First-principles data

Calculations on Au2 Hf1 in I4/mmm with PBEsol yield a density of states within about 0.2 eV of the Fermi level of 0.485 states/eV per atom and a mean Fermi velocity of 3.008 10⁵ m/s.
Calculations on Ag1 Cd4 Cu1 in C2/m with HISS yield a density of states within about 0.2 eV of the Fermi level of 0.186 states/eV per atom.
Calculations on As1 C2 Sb1 Sc4 in P-6m2 (-0.5% (11-20) biaxial strain) with PBEsol yield a density of states within about 0.2 eV of the Fermi level of 0.288 states/eV per atom, an energy relative to the unstrained cell of 0.563 meV/atom and a mean in-plane stress, positive in tension of -1.030 GPa.
Calculations on As1 Sb1 in C2/m with PBEsol yield a density of states within about 0.2 eV of the Fermi level of 0.081 states/eV per atom, a shear modulus (Hill average) of 32.06 GPa, a Young's modulus (Hill average) of 78.89 GPa, a Poisson's ratio (Hill average) of 0.230, a longitudinal speed of sound in a polycrystal of 3.761 km/s and a transverse speed of sound in a polycrystal of 2.227 km/s.
Calculations on Ga2 La1 Pt2 in P4/nmm with HSE06 yield a density of states within about 0.2 eV of the Fermi level of 0.508 states/eV per atom.
With PBEsol, we obtain for BaMn$_2$As$_2$ (barium manganese arsenide) in I4/mmm a density of states within about 0.2 eV of the Fermi level of 0.215 states/eV per atom and a largest spin moment on one atom of 3.202 μB. When BaMn2As2 (I4/mmm) is measured, the ordered moment is 3.88 μB (tetragonal ThCr2Si2-type, for Mn, 10 K, neutron powder diffraction).
Calculations on Be4 Cs1 Sb3 in P4/mmm with r2SCAN+D4 yield a density of states within about 0.2 eV of the Fermi level of 0.043 states/eV per atom.
Calculations on Li5 O4 Sb1 in C2/m with TPSS yield a density of states within about 0.2 eV of the Fermi level of 0.340 states/eV per atom.
With r2SCAN, we obtain for La4GeAsTe2 in P2/m (+1% biaxial strain in the (010) plane, other dimensions held) a density of states within about 0.2 eV of the Fermi level of 0.336 states/eV per atom, an energy relative to the unstrained cell of 2.816 meV/atom and a mean in-plane stress, positive in tension of 1.343 GPa.
With rMS-RPBEl, we obtain for Ir2 Pt7 in P-31m a density of states within about 0.2 eV of the Fermi level of 1.569 states/eV per atom.
With r2SCAN, we obtain for Ba1 Nb2 O6 Sr1 in P4/mmm a density of states within about 0.2 eV of the Fermi level of 0.259 states/eV per atom.
Calculations on As2 Nb1 Si2 Ti1 in P4mm with HSE06 yield a density of states within about 0.2 eV of the Fermi level of 0.246 states/eV per atom, a shear modulus (Hill average) of 111.3 GPa, a Young's modulus (Hill average) of 269.9 GPa, an elastic constant C11 of 299.6 GPa, an elastic constant C12 of 88.34 GPa and an elastic constant C13 of 74.61 GPa.
With SCAN, we obtain for Mo1 Pt7 in I4/mmm a density of states within about 0.2 eV of the Fermi level of 1.162 states/eV per atom.
With rSCAN, we obtain for Mg2 Sn1 Y3 in P-3m1 a density of states within about 0.2 eV of the Fermi level of 0.608 states/eV per atom.
With PBEsol, we obtain for Hf8 Zn1 in I4/mmm (pressurized to 1 GPa) a density of states within about 0.2 eV of the Fermi level of 1.023 states/eV per atom.
Calculations on Cr1 Cu7 in Fm-3m with HISS yield a density of states within about 0.2 eV of the Fermi level of 0.238 states/eV per atom, a spin polarisation near the Fermi level of -32.87 % and a largest spin moment on one atom of 4.002 μB.
Calculations on TaSe$_2$ (tantalum diselenide) in Fmm2 (+2% (010) biaxial strain) with optB88-vdW yield a density of states within about 0.2 eV of the Fermi level of 0.893 states/eV per atom, a mean Fermi velocity of 2.359 10⁵ m/s, an energy relative to the unstrained cell of 11.38 meV/atom and a mean in-plane stress, positive in tension of 3.742 GPa.
With PBEsol, we obtain for Fe3 Ir1 N1 in Pm-3m a density of states within about 0.2 eV of the Fermi level of 1.048 states/eV per atom, a spin polarisation near the Fermi level of -16.22 %, a shear modulus (Hill average) of 124.7 GPa, a Young's modulus (Hill average) of 318.1 GPa, an elastic constant C11 of 421.2 GPa and an elastic constant C12 of 142.8 GPa.
Calculations on C2 Mo1 N3 Ti4 in R3m with PBEsol yield a density of states within about 0.2 eV of the Fermi level of 0.403 states/eV per atom.
Calculations on Sb6 Se3 Te1 in Pm ((100)-plane biaxial strain: +3.6%, cell clamped out of plane) with PBEsol yield a density of states within about 0.2 eV of the Fermi level of 0.410 states/eV per atom, an energy relative to the unstrained cell of 19.68 meV/atom and a mean in-plane stress, positive in tension of 2.848 GPa.
With vdW-DF3-opt2, we obtain for Ga2 Zr3 in P4/mbm a density of states within about 0.2 eV of the Fermi level of 1.100 states/eV per atom.
Calculations on GeSb in R3m with rVV10 yield a density of states within about 0.2 eV of the Fermi level of 0.118 states/eV per atom, a shear modulus (Hill average) of 17.17 GPa, a Young's modulus (Hill average) of 43.75 GPa, an elastic constant C11 of 79.50 GPa, an elastic constant C12 of 25.95 GPa and an elastic constant C13 of 16.79 GPa.
With r2SCAN, we obtain for Al1 Ga1 Sb2 in P6$_3$mc (remark: doubtful) a density of states within about 0.2 eV of the Fermi level of 0.235 states/eV per atom.
Calculations on Zr6RuRh in I4/mmm (-1.2% biaxial strain in the (001) plane) with HSE06 yield a density of states within about 0.2 eV of the Fermi level of 0.631 states/eV per atom, an energy relative to the unstrained cell of 3.898 meV/atom and a mean in-plane stress, positive in tension of -2.621 GPa.
With r2SCAN, we obtain for Cu1 Ta1 in Pm-3m a density of states within about 0.2 eV of the Fermi level of 0.361 states/eV per atom and a mean Fermi velocity of 3.594 10⁵ m/s.
With r2SCAN+rVV10, we obtain for Ag2 Al2 Cu1 in I4mm a density of states within about 0.2 eV of the Fermi level of 0.285 states/eV per atom.
With PBEsol, we obtain for Al1 B1 P1 Sb1 in Pm (-2% (001) biaxial strain) (remark: doubtful: the k-mesh, or the interpolation on it, may be too coarse) a density of states within about 0.2 eV of the Fermi level of 0.203 states/eV per atom.
Calculations on In5 Zn1 in Cmmm with r2SCAN yield a density of states within about 0.2 eV of the Fermi level of 0.420 states/eV per atom.
With r2SCAN, we obtain for NiTiPt in Imma (at 4.5 GPa) a density of states within about 0.2 eV of the Fermi level of 0.480 states/eV per atom.
Calculations on ZnCu2Al3 in P4/mmm with OFR2 yield a density of states within about 0.2 eV of the Fermi level of 0.275 states/eV per atom.
With HSE06, we obtain for La4Au3Pb in Pmm2 a density of states within about 0.2 eV of the Fermi level of 0.768 states/eV per atom, a shear modulus (Hill average) of 14.15 GPa, a Young's modulus (Hill average) of 39.40 GPa, a Poisson's ratio (Hill average) of 0.392, a longitudinal speed of sound in a polycrystal of 2.888 km/s and a transverse speed of sound in a polycrystal of 1.218 km/s.
With PBEsol, we obtain for Mo1 Pt4 Rh3 in I4/mmm a density of states within about 0.2 eV of the Fermi level of 1.261 states/eV per atom.